Computed values

1. IrAlF6 (R-3, No. 148): PET-MAD-S 1.6 (machine-learned potential) volume 11 Å³ per atom
2. CaLaAgSe3 (P21/m, No. 11), S replacing Se (S_Se) (next to 1 Ag), on 1 of 12 sublattice sites: SCAN0 computed widest gap near the Fermi level 2.498 eV, computed gap between filled and empty levels 2.498 eV
3. Fe7B3 (P63mc), S substituting for B, 1 in 12: HSE06 (remark: doubtful: it includes the strain energy of another functional's geometry) substitution energy 0.8 eV
4. ScZr3Rh12 (P4/mmm), neutral Rh vacancy (site 1 of 5), 32-atom cell: r2SCAN+D3(BJ) density of states within about 0.4 eV of the Fermi level 0.839 states/eV per atom
5. TaCu2Al (P4/mmm), (110) surface, 10.1 Å film: HSE06 computed band gap 0.0 eV
6. SrGa4O7 (C2/c, No. 15), P replacing O (P_O) (site 1 of 4), on 1 of 14 sublattice sites: LAK (remark: doubtful) net spin moment of the cell 0.500 μB, largest spin moment on one atom 0.175 μB
7. WMo2ReSe8 (Pm, No. 6): HSE06+D3(BJ) (remark: doubtful: it includes the strain energy of another functional's geometry) energy of formation -0.5 eV per atom
8. Zr2AuAg (P4/mmm, No. 123), (110) face, 8.6 Å thick film: PBEsol density of states within about 0.2 eV of the Fermi level 1.255 states/eV per atom
9. Y2Ga2Se (R-3m, No. 166), S replacing Se (S_Se), on 1 of 7 sublattice sites: r2SCAN lattice constant a 4.103 Å, lattice constant c 22.79 Å, mean distance from the doped site to its 6 nearest neighbours 2.890 Å, change in volume per atom -0.726 %
10. YAgIn5 (P4/mmm): HSE06 energy of formation -0.3 eV per atom
11. VMo (Pmmn, No. 59), (010) face, 13.0 Å thick film: r2SCAN mean distance to the nearest neighbour 2.589 Å, distance between the film's outermost nuclei 10.86 Å, shortest distance between two atoms 2.550 Å
12. WRu3Ge4 (R3, No. 146), neutral W vacancy defect (Vac_W), periodic cell with 32 atoms: PBEsol density of states within about 0.4 eV of the Fermi level 0.562 states/eV per atom
13. CuAlSTe (Cc): r2SCAN lattice constant a 8.001 Å, lattice constant b 8.001 Å, lattice constant c 6.829 Å
14. Ti5Si4 (P41212, No. 92), Zr replacing Ti (Zr_Ti) (14-fold site), on 1 of 20 sublattice sites: PBEsol density of states within about 0.4 eV of the Fermi level 0.624 states/eV per atom
15. MgCd2Zn5O8 (Pm, No. 6), neutral Zn vacancy defect (Vac_Zn) (site 3 of 5), 32-atom host supercell, chemical potentials taken from the elemental phases: optB88-vdW (remark: doubtful: it includes the strain energy of another functional's geometry) defect formation energy 6.5 eV
16. moissanite-6H (SiC), O replacing C (O_C) (site 3 of 3), on 1 of 24 sublattice sites: HSE06 (remark: doubtful: the cell, or its vacuum, may be too small for this result) computed widest gap near the Fermi level 0.977 eV, computed gap between filled and empty levels 0.977 eV [expt.: undoped SiC (6-layer polytype, P63mc): band gap 3.02 eV (an indirect gap, less the exciton's binding energy, at 4.2 K, by photoluminescence)]